With hybrid DFT (HSE06), we obtain for trigonal Mo4Si2CN [P-3m1] an electronic DOS in a window of about ±0.2 eV centered on the Fermi energy of 0.667 states/eV per atom. Calculations on tetragonal Sr3Ga2O6 [I4/mmm] with hybrid DFT (HSE06) (remark: without LO-TO splitting) yield a highest-frequency Γ mode without LO–TO splitting of 660 cm^-1. With DFT (LDA), we obtain for hR24-WB3 [R-3m] an electronic DOS in a window of about ±0.2 eV centered on the Fermi energy of 0.098 states/eV per atom. Calculations on ScZn2NiB [P4/mmm] with DFT-PBEsol (remark: without LO-TO splitting) yield a highest-frequency Γ mode without LO–TO splitting of 636 cm^-1. Calculations on orthorhombic HgV2O6 (mercury(II) metavanadate) [Amm2] with SOGGA yield a mean atomic volume of 18 A^3/atom. As measured, HgV2O6 (Pbca) has a volume of 11.69 Å³/atom (293 K, diffraction). Calculations on C40 vanadium disilicide (+2.4% [11-20] uniaxial strain) with CHGNet 0.3.0 (machine-learned potential) yield a strain-induced change in total energy of 2.747 meV per atom and a uniaxial stress σ (positive in tension) of 2.848 GPa. Calculations on Sc2TeS [R3m] with BEEF-vdW (remark: doubtful: the average over energy may be far from the value at the Fermi level itself, and can even change the other way) yield an electronic DOS in a window of about ±0.2 eV centered on the Fermi energy of 0.261 states/eV per atom. Calculations on Cs2RbRhCl6 [Fm-3m] with DFT-PBEsol (remark: without LO-TO splitting) yield a highest-frequency Γ mode without LO–TO splitting of 330 cm^-1. Calculations on monoclinic CaWO4 (calcium wolframate) [P2/c] with r2SCAN+D3(BJ)-ATM yield a lowest zone-center optical phonon frequency (negative if imaginary) of 83.69 cm^-1, an average ε∞ of 3.931 and a n_avg (long-wavelength limit, mean over directions) of 1.983. Experimentally, CaWO4 (scheelite, I41/a) has an electronic permittivity of 3.75 (along c) and a refractive index of 1.918 (at 589 nm). Calculations on NaLiS [P4/nmm] with B3PW91 yield a calculated energy gap of 4.6 eV. Calculations on GaAl3N4 [Pm] with PET-OMAD-S (machine-learned potential) yield a Voigt–Reuss–Hill shear modulus of 109.7 GPa, a modulus of elasticity (Hill average) of 276.2 GPa, a Poisson's ratio from the Hill-averaged bulk and shear moduli of 0.260, an estimated Vickers hardness (empirical correlation) of 16.56 GPa, a speed of sound (longitudinal, polycrystalline) of 9.177 km s⁻¹ and a transverse sound velocity vt of the polycrystalline aggregate of 5.229 km s⁻¹. With DFT-PBEsol, we obtain for hexagonal LiBaBi [P6_3/mmc] an average electron effective mass of 0.31 m_0. With N12, we obtain for hexagonal Ta2AlB [P6_3/mmc] an electronic DOS in a window of about ±0.2 eV centered on the Fermi energy of 0.243 states/eV per atom. Calculations on monoclinic Sc2In2GaN5 [C2/m] with DFT (r2SCAN) yield a calculated smallest valence-to-conduction band gap at the same k-point of 1.996 eV. With revPBE0, we obtain for monoclinic ordered In0.75Al0.25P [Pm] a calculated energy gap of 2.6 eV. As measured, In0.75Al0.25P (alloy, P63mc) has a band gap of 2.05 eV (nanostructure, 300 K, cathodoluminescence). Calculations on monoclinic La6Te4SO [C2/m] with DFT (r2SCAN) yield a lattice parameter a of 23.50 Å, a b-axis length of 4.266 Å, a lattice parameter c of 7.421 Å, a theoretical density of 6.538 g/cm^3, a mean nearest-neighbour (NN) spacing of 2.983 Å and a β (conventional cell) of 108.2 deg.